Simulation summary

The (11-20) surface of Hf4CN3 (space group P-3m1) (7.9 Å film) was studied in HSE06, where its density of states within about 0.2 eV of the Fermi level equals 0.388 states/eV per atom.
Within PBEsol, a neutral Pd-on-La antisite (15-fold site) in La3Pd (space group Cmcm) (24-atom cell, Pd-rich) is found to have a formation energy of -0.06 eV.
Within SG4, HgCu2GeTe2S2 (space group Pmn21) (remark: doubtful: it includes the strain energy of another functional's geometry) is found to have a formation energy of -0.13 eV/atom.
The (110) surface of SrMg2Bi2 (space group C2/m) (9.0 Å film) was studied in WC (remark: doubtful: it includes the strain energy of another functional's geometry), where its surface energy equals 0.45 J/m2.
The (010) surface of CoCu2Al (space group C2/m) (4.0 Å film) was studied in HSE06, where its magnetic moment equals 0.48 μB/atom.
Within LDA, the (001) Al5Fe surface (space group Pmma) (6.9 Å slab) is found to have a density of states within about 0.2 eV of the Fermi level of 0.550 states/eV per atom.
Within PBEsol, the (10-10) surface of Hf2Mn3Ge (space group P63/mmc) (8.5 Å film) is found to have a mean distance to the nearest neighbour of 2.480 Å, a distance between the film's outermost nuclei of 7.362 Å and a shortest distance between two atoms of 2.046 Å.
the (010) PtRhGe2 surface (space group Pmn21) (11.1 Å slab) was studied in HSE03 (remark: doubtful: it includes the strain energy of another functional's geometry), where its surface energy equals 2.09 J/m2.
Within r2SCAN, BeO (beryllium oxide) (space group Pm-3n) is found to have a lattice constant a of 4.642 Å.
Within HSE06, Al3Ga3SbP2As3 (space group Cm) (remark: doubtful: it includes the strain energy of another functional's geometry) is found to have an energy of mixing from GaAlPAs and GaAlSbAs in the R3m structure of 2.630 meV/atom.
Within WC, Pd6Cu2Ge (space group P-62m) is found to have a density of states within about 0.2 eV of the Fermi level of 0.463 states/eV per atom.
Co replacing Ru (Co_{Ru}) in Cu2RuTa (space group I4/mmm) (1 in every 9 substituted) was studied in HSE06 (remark: doubtful: it includes the strain energy of another functional's geometry), where its substitution energy equals 1.37 eV.
Within BEEF-vdW, the (11-20) surface of MgLa2HfO6 (space group R-3) (8.6 Å film) is found to have an electron affinity of 2.57 eV.
RhIr3Hf4As4 (space group P-43m) was studied in PBEsol, where its transverse speed of sound in a polycrystal equals 2.221 km/s and its elastic Debye temperature equals 281.0 K.
Within HSEsol, the (110) Sn2Ni3Sb surface (space group Cmcm) (17.7 Å slab) is found to have a density of states within about 0.2 eV of the Fermi level of 0.393 states/eV per atom.
Within WC, neutral antisite Si on the Co sublattice (Si_{Co}) in CoRuY2Si2 (space group P-4m2) (pure-element reservoirs, 24-atom supercell) (remark: doubtful: it includes the strain energy of another functional's geometry) is found to have a formation energy of 1.08 eV.
La4RuIr (space group Cmmm) was studied in r2SCAN, where its computed band gap equals 0.00 eV.
Within PBEsol, WAl2O6 (space group P-31m) is found to have a lowest optical phonon at the zone centre (negative if imaginary) of 261.1 cm⁻¹, a mean electronic relative permittivity of 5.326, a long-wavelength refractive index (mean over directions) of 2.308 and a birefringence (extraordinary less ordinary index) of 0.202.
Within PET-OMat-S (machine-learned potential), Zr replacing Ta (Zr_{Ta}) in A15 AuTa3 (1 in every 24 substituted) is found to have a substitution energy of -0.23 eV.
A sheet of ordered W0.5Mo0.5S2 (space group Cmm2) (3L) was studied in HSE06+D3(BJ), where its computed band gap equals 1.66 eV. Experiment gives W0.5Mo0.5S2 (alloy, P63/mmc) a band gap of 2.2 eV (1 layer, 300 K, scanning tunnelling spectroscopy).
Within HSE06, In replacing Cr (In_{Cr}) (site 1 of 2) in Cr3C2 (chrome carbide) (space group Cmcm) (1 in every 18 substituted) is found to have a substitution energy of 3.70 eV.
The (001) surface of Ru5Ir6Co (space group Immm) (17.0 Å film) was studied in r2SCAN, where its surface energy equals 3.27 J/m2.
Within r2SCAN, RuSc5 (space group P-1) is found to have a lattice constant a of 3.312 Å, a lattice constant b of 5.848 Å, a lattice constant c of 7.711 Å, a density of 4.068 g/cm³, a mean distance to the nearest neighbour of 2.811 Å and a mean distance from Ru to its 8 nearest neighbours of 2.758 Å.
Within HISS, ordered Hg0.4Zn0.6Se (space group Cm) is found to have a computed widest gap near the Fermi level of 1.092 eV and a computed gap between filled and empty levels of 1.092 eV.
the (001) TlCO2H surface (space group Pnna) (11.7 Å slab) was studied in HISS+SOC, where its computed band gap equals 4.53 eV.
Within PET-OMat-S+D3(BJ) (machine-learned potential), a sheet of ordered In0.5Ga0.5S (space group Cm) (3L) is found to have a cleavage energy of 0.47 J/m2.
Within PBEsol, the (110) SnCuAg surface (space group F-43m) (10.7 Å slab) (remark: doubtful) is found to have a density of states within about 0.2 eV of the Fermi level of 0.436 states/eV per atom.
A neutral Bi vacancy in Sr2BiF2 (space group I4/mmm) (25-atom cell, from the pure elements) was studied in MACE-MPA-0 (machine-learned potential), where its formation energy equals 0.73 eV.
Within PBEsol, the (010) AuPdCs2O4 surface (space group Amm2) (5.2 Å slab) is found to have a work function of 3.01 eV.
Within WC, Rh3Ti (space group Pm-3m) is found to have a density of states within about 0.4 eV of the Fermi level of 0.923 states/eV per atom.
A neutral Sb-on-Ca antisite in Ca2RhNi3Sb4 (space group P-4m2) (30-atom cell) was studied in r2SCAN, where its mean outward shift of the defect site's first shell of neighbours equals -0.015 Å and its largest shift of a host atom equals 0.181 Å.
Within r2SCAN, Si replacing O (Si_{O}) in delafossite CoPdO2 (1 in every 14 substituted) is found to have a density of states within about 0.4 eV of the Fermi level of 0.251 states/eV per atom, a spin polarisation near the Fermi level of 15.85 %, a net spin moment of the cell of 2.123 μB and a largest spin moment on one atom of 0.580 μB.